According to PBE+D3(BJ), ZrWAg2S4 in P3m1 (at 0.5 GPa) has a cell parameter a of 3.289 Å, a cell length c of 15.42 Å, a volumetric mass density of 7.117 g/cc, a ⟨dNN⟩ of 2.461 Å, a shortest W–X distance (X in the first shell) of 2.426 Å and a longest W bond length in the first coordination shell of 2.466 Å.

At the DFT (PBE) level, Mn2SeTe in P-6m2 shows a cell parameter a of 3.929 Å, a cell length c of 6.366 Å, a volumetric mass density of 6.173 g/cc and a ⟨dNN⟩ of 2.740 Å.

At the DFT (PBEsol) level, MnFe3 in P4/mmm shows a cell parameter a of 2.766 Å, a cell length c of 5.617 Å, a volumetric mass density of 8.600 g/cc and a ⟨dNN⟩ of 2.405 Å.

At the DFT (PBEsol) level, La2CdSnO6 in P21/c shows a cell parameter a of 8.297 Å, a unit-cell parameter b of 5.698 Å, a cell length c of 5.978 Å, a volumetric mass density of 7.109 g/cc, a ⟨dNN⟩ of 2.146 Å and a conventional unit-cell parameter β of 90.15 deg.

At the DFT (PBEsol) level, La2ScFeO6 in R-3 shows a cell parameter a of 5.562 Å, a cell length c of 13.23 Å, a volumetric mass density of 6.672 g/cc and a ⟨dNN⟩ of 2.026 Å.

According to DFT (PBEsol), Y2ZrO5 in Pnma (uniaxially strained by +3% along [001]) has a cell parameter a of 10.53 Å, a unit-cell parameter b of 3.666 Å, a cell length c of 11.77 Å, a volumetric mass density of 5.102 g/cc, a ⟨dNN⟩ of 2.121 Å and a shortest O–X distance (X in the first shell) of 1.951 Å.

According to DFT (PBEsol), LuTaO4 in P-4m2 (at 3 gigapascals) has a cell parameter a of 3.514 Å, a cell length c of 5.189 Å, a volumetric mass density of 10.88 g/cc, a ⟨dNN⟩ of 2.066 Å, a shortest O–X distance (X in the first shell) of 2.011 Å and a longest O bond length in the first coordination shell of 2.522 Å. When LuTaO4 (phase not stated) at ambient pressure is measured, the density is 9.75 g/cm³.

At the DFT (PBE) level, Si3P4 in P63/m (at 1.5 gigapascals) shows a cell parameter a of 9.718 Å, a cell length c of 3.657 Å, a volumetric mass density of 2.311 g/cc, a ⟨dNN⟩ of 2.242 Å, a shortest Si–X distance (X in the first shell) of 2.240 Å and a longest Si bond length in the first coordination shell of 2.249 Å.

At the DFT (PBEsol) level, cubic perovskite SrTiO3 (+1.5% biaxial strain parallel to (111)) shows a cell parameter a of 3.923 Å, a volumetric mass density of 5.048 g/cc, a ⟨dNN⟩ of 2.120 Å, a shortest Sr–X distance (X in the first shell) of 2.752 Å, a longest Sr bond length in the first coordination shell of 2.796 Å and an out-of-plane strain ε⊥ for the (111) orientation of -0.931 %. Experiment gives unstrained SrTiO3 (Pm-3m) a density of 5.12 g/cm³ (293 K). Experiment gives unstrained SrTiO3 (perovskite, Pm-3m) a = 3.905 Å (298 K).

At the DFT (PBE) level, Hf3Zr2N5 in C2/m (+3% biaxial strain parallel to (001)) shows a cell parameter a of 11.02 Å, a unit-cell parameter b of 3.315 Å, a cell length c of 7.820 Å, a volumetric mass density of 10.60 g/cc, a ⟨dNN⟩ of 2.254 Å and a shortest Hf–X distance (X in the first shell) of 2.235 Å.

At the DFT (PBE) level, WMoO6 in P4mm (at 6 gigapascals) shows a cell parameter a of 5.293 Å, a cell length c of 3.942 Å, a volumetric mass density of 5.649 g/cc, a ⟨dNN⟩ of 1.816 Å, a longest W bond length in the first coordination shell of 1.898 Å and a ΔV/V0 of -4.406 %.

According to PBE+D3(BJ), Mo4SSe6Te in Pm has a cell parameter a of 5.689 Å, a unit-cell parameter b of 3.289 Å, a cell length c of 12.82 Å, a volumetric mass density of 7.043 g/cc, a ⟨dNN⟩ of 2.511 Å and a conventional unit-cell parameter β of 90.02 deg.

At the DFT (r2SCAN) level, ZrW2TiSi4 in Pmm2 (at 4 GPa) shows a cell parameter a of 3.178 Å, a unit-cell parameter b of 7.810 Å, a cell length c of 4.907 Å, a volumetric mass density of 8.442 g/cc and a ⟨dNN⟩ of 2.569 Å.

At the DFT (PBEsol) level, GaAl in R-3m (-2% biaxial strain in the (0001) plane) shows a cell parameter a of 2.879 Å.

According to DFT (r2SCAN), YAl2Si2 in P-3m1 (uniaxially strained by -1.2% along [1-100]) has a cell parameter a of 4.145 Å, a cell length c of 6.632 Å, a volumetric mass density of 3.325 g/cc, a ⟨dNN⟩ of 2.576 Å, a shortest Al–X distance (X in the first shell) of 2.482 Å and a longest Al bond length in the first coordination shell of 2.517 Å. Experiment gives unstrained YAl2Si2 (P-3m1) a = 4.195, c = 6.581 Å (powder, X-ray diffraction).

According to DFT (PBE), Ni2Hg3Ge in Fd-3m has a cell parameter a of 11.77 Å.

According to DFT (PBEsol), L10 CoPt in P4/mmm has a cell parameter a of 2.657 Å, a cell length c of 3.658 Å, a volumetric mass density of 16.33 g/cc, a ⟨dNN⟩ of 2.622 Å, a shortest Pt–X distance (X in the first shell) of 2.622 Å and a longest Pt bond length in the first coordination shell of 2.657 Å. Measurements on it find a = 2.691, c = 3.684 Å (diffraction). Measurements on CoPt (phase not stated) find a density of 15.7 g/cm³ (X-ray density).

According to DFT (PBEsol), InAlO3 in P63/mmc (uniaxially strained by -0.5% along [0001]) has a cell parameter a of 3.261 Å, a cell length c of 11.85 Å, a volumetric mass density of 5.778 g/cc, a ⟨dNN⟩ of 1.937 Å, a shortest In–X distance (X in the first shell) of 2.173 Å and a longest In bond length in the first coordination shell of 2.173 Å.

According to DFT (PBE), RuCoPdNi in Pmmm (+1.5% biaxial strain in the (001) plane) has a cell parameter a of 3.590 Å, a unit-cell parameter b of 3.831 Å, a cell length c of 3.831 Å, a volumetric mass density of 10.24 g/cc, a ⟨dNN⟩ of 2.625 Å and a shortest Ni–X distance (X in the first shell) of 2.625 Å.

At the DFT (LDA) level, Ba2SbTaO6 in Fm-3m (at 5 gigapascals) shows a cell parameter a of 8.319 Å, a volumetric mass density of 7.768 g/cc, a ⟨dNN⟩ of 2.177 Å, a shortest Ta–X distance (X in the first shell) of 1.954 Å, a longest Ta bond length in the first coordination shell of 1.954 Å and a ΔV/V0 of -2.998 %.

At the DFT (PBE) level, MnCoPd3Ni3 in P4mm (uniaxially strained by -2% along [001]) shows a cell parameter a of 3.785 Å, a cell length c of 7.235 Å, a volumetric mass density of 9.758 g/cc, a ⟨dNN⟩ of 2.561 Å, a shortest Ni–X distance (X in the first shell) of 2.515 Å and a longest Ni bond length in the first coordination shell of 2.677 Å.

At the DFT (r2SCAN) level, Ti3Pt3GeSi2 in P-62m (+1% biaxial strain in the (0001) plane) shows a cell parameter a of 6.496 Å, a cell length c of 3.776 Å, a volumetric mass density of 10.32 g/cc, a ⟨dNN⟩ of 2.517 Å, a shortest Ge–X distance (X in the first shell) of 2.581 Å and a longest Ge bond length in the first coordination shell of 2.699 Å.

According to DFT (PBE), Mn2Ni5P7 in Cmc21 has a cell parameter a of 23.09 Å, a unit-cell parameter b of 5.828 Å and a cell length c of 5.070 Å.

According to PBE+D3(BJ), WMoS4 in P-6m2 (+1% biaxial strain parallel to (0001)) has a cell parameter a of 3.182 Å, a cell length c of 12.06 Å, a volumetric mass density of 6.409 g/cc, a ⟨dNN⟩ of 2.410 Å, a shortest W–X distance (X in the first shell) of 2.414 Å and a longest W bond length in the first coordination shell of 2.414 Å.

At the DFT (r2SCAN) level, Hf2Nb2Mo2C5 in Cm (-1.6% biaxial strain parallel to (001)) shows a cell parameter a of 5.454 Å, a unit-cell parameter b of 9.234 Å, a cell length c of 5.576 Å, a volumetric mass density of 9.997 g/cc, a ⟨dNN⟩ of 2.118 Å and a shortest Nb–X distance (X in the first shell) of 2.096 Å.

According to DFT (PBEsol), 10H-ZnS in P63mc (-2% uniaxial strain along [1-100]) has a cell parameter a of 3.737 Å, a cell length c of 31.06 Å, a volumetric mass density of 4.248 g/cc, a ⟨dNN⟩ of 2.308 Å, a shortest S–X distance (X in the first shell) of 2.307 Å and a longest S bond length in the first coordination shell of 2.320 Å. As measured, unstrained ZnS (hexagonal, P63mc) has a density of 3980 kg/m³ (298 K). As measured, unstrained ZnS (wurtzite 10H, P63mc) has a = 3.824, c = 31.2 Å.

According to PBE+D3(BJ), Sb2Te3 in R-3m has a cell parameter a of 4.273 Å, a cell length c of 29.89 Å, a volumetric mass density of 6.601 g/cc and a ⟨dNN⟩ of 3.033 Å. When it is measured, a = 4.264, c = 30.453 Å (tetradymite type) and the density is 6.5 g/cm³ (300 K).

At the DFT (PBEsol) level, InGaN2 in P3m1 (+2% biaxial strain parallel to (0001)) shows a cell parameter a of 3.421 Å, a cell length c of 5.434 Å, a volumetric mass density of 6.408 g/cc, a ⟨dNN⟩ of 2.007 Å, a shortest Ga–X distance (X in the first shell) of 1.929 Å and a longest Ga bond length in the first coordination shell of 2.053 Å.

According to DFT (PBE), MgCd2ZnTe4 in Cm (-1% uniaxial strain along [001]) has a cell parameter a of 15.23 Å, a unit-cell parameter b of 4.601 Å, a cell length c of 7.871 Å, a volumetric mass density of 5.045 g/cc, a ⟨dNN⟩ of 2.760 Å and a shortest Zn–X distance (X in the first shell) of 2.682 Å.

At the DFT (PBEsol) level, scheelite SrWO4 in I41/a shows a cell parameter a of 5.419 Å, a cell length c of 11.84 Å, a volumetric mass density of 6.408 g/cc, a ⟨dNN⟩ of 1.924 Å, a shortest W–X distance (X in the first shell) of 1.798 Å and a longest W bond length in the first coordination shell of 1.798 Å. When it is measured, a = 5.411, c = 11.924 Å (tetragonal) and the density is 6.372 g/cm³ (tetragonal, X-ray).

At the DFT (r2SCAN) level, Mg3Ir in P63/mmc shows a cell parameter a of 4.544 Å, a cell length c of 8.204 Å, a volumetric mass density of 6.003 g/cc and a ⟨dNN⟩ of 2.657 Å. In experiments on it, a = 4.549, c = 8.229 Å (diffraction).

At the DFT (PBEsol) level, Ga2Al4As3Sb3 in Cm (+1.5% biaxial strain in the (100) plane) shows a cell parameter a of 17.89 Å, a unit-cell parameter b of 4.249 Å, a cell length c of 8.511 Å, a volumetric mass density of 4.425 g/cc, a ⟨dNN⟩ of 2.518 Å and a shortest Sb–X distance (X in the first shell) of 2.617 Å.